Simulation summary

When a thin film exposing the (11-20) face of Ni2Ga2Al (about 8 Å thick (on the ordered crystal's own axes), with Si for the outermost Al) is calculated with GGA-PBEsol, the average nearest-neighbor distance is 2.365 Å, the thickness t measured between outermost atomic centres is 6.075 Å and the distance from a substituent to the closest unsubstituted atom of the slab is 2.329 Å.

We ran r²SCAN+SOC on a MoAlN2(11-20) slab (P3m1) (4.5 Å film) and found that its computed E_gap is 0.00 eV.

When the point defect Pb(Ti) in Ti2ZnN (P63/mmc) (1 in 16) is calculated with HSE, the energy of substitution is 3.65 eV.

We ran GGA-PBEsol on Zr3Nb3C2N4 (P4mm) and found that its density of electronic states g(E) within roughly 0.4 eV on either side of the Fermi level is 0.350 states/eV per atom.

We ran HSE on ordered Mg0.5Zn0.5Se (Cm) and found that its computed maximum gap around the Fermi energy is 2.914 eV and its computed occupied-unoccupied gap is 2.914 eV.

We ran optB88-vdW on a 2D slab of SnPt2S2Se4 (C2/m) (2 layers) and found that its computed lowest direct bandgap is 1.267 eV.

When LaPd5 (Cmmm) is calculated with GGA-PBEsol, the computed E_gap is 0.00 eV.

We ran PBE0@PBE on the (11-20) surface of Ga3AlAs4 (P3m1) (10.0 Å film) and found that its electron affinity is 3.32 eV.

We ran r²SCAN on Ni substituting for Fe in MnFe2Co9 (P4/mmm) (25% Ni) and found that its cell length a is 2.506 Å, its cell parameter along the c axis is 21.37 Å, its mean distance between the dopant and its 12 nearest neighbours is 2.506 Å and its volume change per atom is -0.687 %.

When the point defect V(Mn)[0] in Cu4MnSe4 (I-42m) (36-atom cell) is calculated with r²SCAN, the density of electronic states g(E) within roughly 0.4 eV on either side of the Fermi level is 0.566 states/eV per atom, the DOS spin polarization near E_F is 25.69 %, the net spin magnetic moment per cell is 9.879 Bohr magnetons and the largest local magnetic moment (spin contribution) is 3.929 Bohr magnetons.

As measured, CoPt (P4/mmm) has an ordered moment of 1.7 μB (for Co, on a powder). When L10 CoPt (P4/mmm) is calculated with PBEsol+SOC, the density of electronic states g(E) within roughly 0.4 eV on either side of the Fermi level is 1.230 states/eV per atom, the largest local magnetic moment (spin contribution) is 1.835 Bohr magnetons and the largest single-atom μ_orb (magnitude) is 0.098 Bohr magnetons.

We ran vdW-DF3-opt2 on Zn3SSe2 (I-4m2) and found that its computed maximum gap around the Fermi energy is 1.366 eV and its computed occupied-unoccupied gap is 1.366 eV.

When the point defect Cl(F) in LiOsF6 (R-3) (4.17% Cl) is calculated with B1WC, the computed maximum gap around the Fermi energy is 2.639 eV, the computed occupied-unoccupied gap is 2.639 eV, the net spin magnetic moment per cell is 12 Bohr magnetons and the largest local magnetic moment (spin contribution) is 2.267 Bohr magnetons.

When RbScO2 (I-42d) is calculated with HSE, the cell length a is 5.964 Å, the cell parameter along the c axis is 8.636 Å, the ρ is 3.513 g/cm^3, the average nearest-neighbor distance is 2.212 Å and the shortest interatomic distance is 1.978 Å.

We ran r²SCAN on a RhAl3(11-20) slab (P63/mmc) (10.6 Å film) and found that its electron work function is 4.60 eV.

When U4Ir4TlIn (P4/m) is calculated with HISS, the density of electronic states g(E) within roughly 0.4 eV on either side of the Fermi level is 0.503 states/eV per atom, the DOS spin polarization near E_F is 13.49 % and the largest local magnetic moment (spin contribution) is 1.929 Bohr magnetons.